Computed values

formula, symmetry, system, measured, method, remark, result
Ca3Ag3PSb2, P-62m, -, -, DFT (r2SCAN), -, unit cell dimension a 7.391 angstrom; unit-cell parameter c 4.455 angstrom; calculated density 5.660 g/cm³; average distance from each atom to its closest neighbor 2.865 angstrom; average nearest-neighbor distance around Ag (CN = 12) 3.169 angstrom
Ga1 Mg1 O4 Sc1, "R3m, #160", "Al incorporated on the Mg sublattice, site fraction 1/4", -, DFT (r2SCAN), -, "unit cell dimension a 3.293 angstrom; unit-cell parameter c 25.27 angstrom; doped-site bond distance d_avg, averaged over the 4 nearest neighbours 1.797 angstrom; relative variation of the volume per atom 0.191 %"
Bi2 Hf6 V1, "P31m, #157", "Cd incorporated on the Bi sublattice, site fraction 1/6", -, DFT (r2SCAN), -, "unit cell dimension a 7.865 angstrom; unit-cell parameter c 3.675 angstrom; doped-site bond distance d_avg, averaged over the 9 nearest neighbours 3.060 angstrom; relative variation of the volume per atom -0.641 %"
Co1 Ni12 Rh3, "P4/mmm, #123", -, -, DFT (r2SCAN), -, unit cell dimension a 3.579 angstrom; unit-cell parameter c 14.14 angstrom
strontium triarsenide (SrAs3), "C2/m, #12", -, "a = 9.6, b = 7.65, c = 5.86 Å (295 K, powder X-ray diffraction, on the paper's own axes)", DFT (r2SCAN), -, unit cell dimension a 9.653 angstrom; cell parameter along the b axis 7.720 angstrom; unit-cell parameter c 5.937 angstrom; β (conventional cell) 112.8 degrees
BaAgF5, P-1, "Br substituting for F (site 2 of 5), 1 in 20", -, DFT (r2SCAN), doubtful, unit cell dimension a 4.452 angstrom; cell parameter along the b axis 7.169 angstrom
TiCo6P4, P-6m2, "Cl substituting for P (6-fold site), 1 in 12", -, DFT (r2SCAN), -, "unit cell dimension a 6.457 angstrom; unit-cell parameter c 3.387 angstrom; doped-site bond distance d_avg, averaged over the 6 nearest neighbours 2.433 angstrom; relative variation of the volume per atom 1.554 %"
Mo5 Ta1 W2, "I4/mmm, #139", "Zr incorporated on the W sublattice, site fraction 1/8", -, DFT (r2SCAN), -, "unit cell dimension a 6.360 angstrom; unit-cell parameter c 6.360 angstrom; doped-site bond distance d_avg, averaged over the 8 nearest neighbours 2.801 angstrom; relative variation of the volume per atom 0.916 %"